Compound & Symmetry & System & Theory & Remark & Result & measured \\
\hline
tetragonal Ag1 Ba1 F1 Te1 & P4/nmm & - & DFT (PBEsol) & - & hole effective mass (harmonic mean over directions) 0.447 mₑ; polycrystalline shear modulus in the Voigt-Reuss-Hill approximation 18.02 GPa; polycrystalline Young's modulus (Hill) 48.14 GPa; second-order elastic constant C11 93.50 GPa; second-order elastic constant C12 29.17 GPa & - \\
trigonal Al2 As1 B1 P2 & P3m1 & - & DFT (PBEsol) & - & hole effective mass (harmonic mean over directions) 0.280 mₑ; polycrystalline shear modulus in the Voigt-Reuss-Hill approximation 54.71 GPa; polycrystalline Young's modulus (Hill) 137.6 GPa; second-order elastic constant C11 167.6 GPa; second-order elastic constant C12 50.57 GPa & - \\
cubic ZnSe & - & - & DFT (PBEsol) & - & hole effective mass (harmonic mean over directions) 0.217 mₑ; polycrystalline shear modulus in the Voigt-Reuss-Hill approximation 28.72 GPa; polycrystalline Young's modulus (Hill) 75.18 GPa; second-order elastic constant C11 89.24 GPa; second-order elastic constant C12 53.68 GPa & hole mass 0.6 m_e (zincblende), shear modulus 28.9 GPa (polycrystal, ultrasonic pulse-echo overlap), Young's modulus 67 GPa (zincblende), C11 81 GPa (cubic, 293 K), C12 48.8 GPa (cubic ZnS structure) \\
cubic Cu2 O1 & Pn-3m & under 4 GPa & DFT (r2SCAN) & - & hole effective mass (harmonic mean over directions) 0.396 mₑ & Cu2 O1 (cuprite, Pn-3m) at ambient pressure: hole mass 0.58 m_e \\
rhombohedral Mg1 Se2 Zn1 & R-3m & - & DFT (PBEsol) & doubtful: the gap is so narrow that the bands may be inverted & hole effective mass (harmonic mean over directions) 0.561 mₑ & - \\
wurtzite ZnS & P63mc & under 5 GPa & mBJ & - & hole effective mass (harmonic mean over directions) 0.637 mₑ & ZnS (P63mc) at ambient pressure: hole mass 1.4 m_e (along c, top) \\
rock-salt AgCl & Fm-3m & under 4 GPa & PBE+D3(BJ) & - & hole effective mass (harmonic mean over directions) 0.637 mₑ & - \\
CuAu-type InGaP2 & - & biaxially strained by +2% in the (001) plane & DFT (PBE) & - & hole effective mass (harmonic mean over directions) 0.172 mₑ & - \\
tetragonal Bi2 O2 Se1 & I4/mmm & biaxially strained by +1.5% in the (001) plane & PW91 & - & hole effective mass (harmonic mean over directions) 0.497 mₑ & unstrained Bi2 O2 Se1 (I4/mmm): hole mass 2.41 m_e (single crystal, longitudinal, ARPES) \\
antifluorite Li2Se & Fm-3m & under 6 GPa & WC & - & hole effective mass (harmonic mean over directions) 0.524 mₑ & - \\
rhombohedral In1 N2 Sc1 & R3m & - & LAK & - & hole effective mass (harmonic mean over directions) 0.960 mₑ & - \\
trigonal In1 N2 Ta1 & P3m1 & - & DFT (PBE) & doubtful: the gap is so narrow that the bands may be inverted & hole effective mass (harmonic mean over directions) 0.388 mₑ & - \\
rosiaite (PbSb2O6) & - & - & DFT (r2SCAN) & - & hole effective mass (harmonic mean over directions) 0.679 mₑ & - \\
ZnInGaSe4 & I-4 & - & mBJ & - & hole effective mass (harmonic mean over directions) 0.405 mₑ & - \\
rhombohedral Al1 In1 N2 & R3m & - & DFT (PBEsol) & - & hole effective mass (harmonic mean over directions) 0.332 mₑ; polycrystalline shear modulus in the Voigt-Reuss-Hill approximation 74.90 GPa; polycrystalline Young's modulus (Hill) 194.6 GPa; second-order elastic constant C11 277.0 GPa; second-order elastic constant C12 102.9 GPa & - \\
zinc-blende GaP & F-43m & biaxially strained by -0.75% in the (001) plane & DFT (PBE) & - & hole effective mass (harmonic mean over directions) 0.216 mₑ & unstrained GaP (F-43m): hole mass 0.6 m_e (weighted average) \\
MgZnO2 & P-6m2 & -1% biaxial strain in the (0001) plane & r2SCAN+D3(BJ) & - & hole effective mass (harmonic mean over directions) 1.016 mₑ & - \\
Ca4TeS3 & Pm-3m & - & SCAN & - & hole effective mass (harmonic mean over directions) 0.433 mₑ; polycrystalline shear modulus in the Voigt-Reuss-Hill approximation 40.39 GPa; polycrystalline Young's modulus (Hill) 96.59 GPa; highest phonon frequency at q = 0 for the cell used in the calculation 282.7 1/cm; energy of mixing ΔE_mix (reference states: CaS and CaTe, both in space group Fm-3m) 102.0 meV atom⁻¹; νH 0.196 & - \\
wurtzite BAs & P63mc & - & DFT (PBEsol) & - & hole effective mass (harmonic mean over directions) 0.296 mₑ; polycrystalline shear modulus in the Voigt-Reuss-Hill approximation 129.7 GPa; polycrystalline Young's modulus (Hill) 297.9 GPa; second-order elastic constant C11 332.4 GPa; second-order elastic constant C12 59.23 GPa & BAs (cubic, F-43m): Young's modulus 388 GPa (single crystal); BAs (zincblende, F-43m): shear modulus 128 GPa (single crystal, averaged) \\
trigonal Br2 Cl1 Cs3 & P-3m1 & - & DFT (PBEsol) & doubtful & hole effective mass (harmonic mean over directions) 1.124 mₑ & - \\
defect chalcopyrite CdGa2S4 & I-4 & at 6 GPa & DFT (PBEsol) & - & hole effective mass (harmonic mean over directions) 0.379 mₑ; polycrystalline shear modulus in the Voigt-Reuss-Hill approximation 25.94 GPa; polycrystalline Young's modulus (Hill) 69.04 GPa; second-order elastic constant C11 89.02 GPa; second-order elastic constant C12 48.80 GPa & CdGa2S4 (I-4) at ambient pressure: hole mass 0.59 m_e (single crystal, 10 K, analysis of measured exciton spectra) \\
tetragonal Al4 As3 Sb1 & I-42m & - & DFT (PBEsol) & - & hole effective mass (harmonic mean over directions) 0.210 mₑ; polycrystalline shear modulus in the Voigt-Reuss-Hill approximation 36.12 GPa; polycrystalline Young's modulus (Hill) 91.79 GPa; second-order elastic constant C11 99.74 GPa; second-order elastic constant C12 50.21 GPa & - \\
MgAl2O4 spinel & Fd-3m & -4.5% biaxial strain in the (001) plane, other dimensions held & DFT (PBEsol) & doubtful & hole effective mass (harmonic mean over directions) 1.973 mₑ & - \\
rhombohedral LiNbO3 & R3c & under 8 GPa & DFT (PBEsol) & doubtful & hole effective mass (harmonic mean over directions) 1.660 mₑ & - \\